Crystal, Symmetry, Case, Method, Remark, Result, observed
CuO (cupric oxide), -, two-dimensional structure, DFT (PBEsol), -, density of electronic states g(E) within roughly 0.2 eV on either side of the Fermi level 0.646 states/eV per atom; mean 2D Young's modulus 162.6 N/m, -
Ga2TeS, R-3m, -, DFT (PBEsol), -, formation enthalpy -0.28 eV/atom, -
Al4As3Sb, R3m, -2% biaxial strain parallel to (0001), GFN1-xTB (tight binding), -, lowest zone-center optical phonon frequency (negative if imaginary) -32.48 cm-1, -
NbPF, Cmmm, -, DFT (PBE), -, density of electronic states g(E) within roughly 0.2 eV on either side of the Fermi level 0.449 states/eV per atom, -
RbCuH2O2, C2, on the lattice of KCuH2O2, DFT (PBEsol), doubtful, reciprocal of the direction-averaged inverse hole effective mass 4.962 mₑ, -
zircon-type ZrSiO4, -, -, WC, doubtful, conduction-band effective mass 2.93 mₑ, -
Al7Co, Pmmm, +0.5% biaxial strain parallel to (001), MEAM (force field), -, strain energy 0.344 meV atom⁻¹; average in-plane stress (tensile positive) 0.719 GPa, -
Re3B, Cmcm, -0.8% uniaxial strain along [100], DFT (PBE), -, cell volume per atom 12.5 A^3/atom, unstrained Re3B (Cmcm): volume = 12.21 Å³/atom (diffraction)
TiZr2HfO8, C222, -1% uniaxial strain parallel to [100], MACE-MPA-0 (machine-learned potential), -, cell volume per atom 14.0 A^3/atom, -
fluorite-type BaBr2, Fm-3m, -, PET-MAD-S 1.6 (machine-learned potential), -, Voigt–Reuss–Hill shear modulus 10.14 GPa; isotropic Young's modulus in the Voigt–Reuss–Hill (VRH) scheme 26.86 GPa; second-order elastic constant C11 45.15 GPa; second-order elastic constant C12 15.52 GPa; second-order elastic constant C44 7.84 GPa; polycrystalline Poisson's ratio ν (Hill average) 0.324, -
NbMoN2, Imm2, "+3% biaxial strain in the (001) plane, other dimensions held", DFT (r2SCAN), -, mean nearest-neighbor separation 2.232 angstrom; min. Mo–1NN distance 2.230 angstrom; largest Mo–ligand distance in the first coordination shell 2.271 angstrom, -
TiSnPb2O6, I4mm, -, DFT (PBE), -, incompressibility 67 GPa, -
Hf2SnN4, Imma, -, PET-MAD-S 1.6 (machine-learned potential), without LO-TO splitting, highest Γ-point phonon frequency 822 cm-1, -
PbSr3F8, Pm-3m, -, PBEsol+D3, -, incompressibility 83 GPa, -
ZrHfSiGeO8, Cm, -, MACE-MPA-0 (machine-learned potential), -, cell volume per atom 12.1 A^3/atom, -
Nb5ZrN6, R32, -, DFT (r2SCAN), -, a 5.200 angstrom; c lattice constant 16.70 angstrom; mass per unit volume 8.149 g/cm3; mean nearest-neighbor separation 2.200 angstrom; min. Nb–1NN distance 2.187 angstrom; largest Nb–ligand distance in the first coordination shell 2.230 angstrom, -
Ga3InSe4, P3m1, -, SevenNet-l3i5+D3(BJ) (machine-learned potential), -, formation enthalpy -0.52 eV/atom, -
AlGaAs2, F-43m, -, PET-MAD-S 1.6 (machine-learned potential), -, total-energy difference E − E(ordered R3m) -0.177 meV atom⁻¹, -
Tl2InI3, Cmmm, -, HSE06@PBE, -, computed energy band gap 1.35 eV, -
WMoO6, Pmm2, +1.5% biaxial strain in the (010) plane, PET-OMat-S (machine-learned potential), -, strain energy 7.106 meV atom⁻¹; average in-plane stress (tensile positive) 5.084 GPa, -
Ga2SeS, Cm, -, PBEsol+D3(BJ), -, cell volume per atom 22.0 A^3/atom, -
Nb6BC3, Amm2, -, DFT (PBEsol), -, formation enthalpy -0.36 eV/atom, -
HfO2 (hafnium oxide), Pca21, -1.2% biaxial strain parallel to (001), DFT (PBEsol), -, reciprocal of the direction-averaged inverse hole effective mass 2.117 mₑ; average in-plane stress (tensile positive) -6.197 GPa, -
Cr2NaK3O8, P-3m1, -, PET-OMAD-S (machine-learned potential), -, lowest zone-center optical phonon frequency (negative if imaginary) 14.16 cm-1, -
FeHfP, Pnma, -, DFT (PBE), -, net magnetic moment μ 0.00 Bohr magnetons per atom, -
SnSiO4, Ima2, -, MACE-MPA-0 (machine-learned potential), -, cell volume per atom 24.0 A^3/atom, -
Ge2Si, P3m1, +1.5% uniaxial strain along [11-20], DFT (PBEsol), -, strain energy 2.041 meV atom⁻¹; σ_uniaxial (tensile > 0) 1.984 GPa, -
Ni6FePt, Fm-3m, -1.5% biaxial strain parallel to (001), DFT (PBEsol), -, density of electronic states g(E) within roughly 0.2 eV on either side of the Fermi level 1.135 states/eV per atom; degree of spin polarisation around EF -67.39 %; largest local magnetic moment (spin contribution) 2.953 μ_B; strain energy 5.050 meV atom⁻¹; average in-plane stress (tensile positive) -4.887 GPa, -
Pb2GeSn, P3m1, P = 1 GPa, DFT (LDA), -, cell volume per atom 33.2 A^3/atom, -
Zn4HgS5, R3m, +1% uniaxial strain parallel to [1-100], MACE-MPA-0 (machine-learned potential), -, cell volume per atom 21.5 A^3/atom, -
3R-tungsten disulfide, -, +1% biaxial strain parallel to (10-10), PBE+D3(BJ), -, lowest zone-center optical phonon frequency (negative if imaginary) 292.7 cm-1, -
SnSi3, P-3m1, -, DFT (PBE), -, cell volume per atom 23.9 A^3/atom, -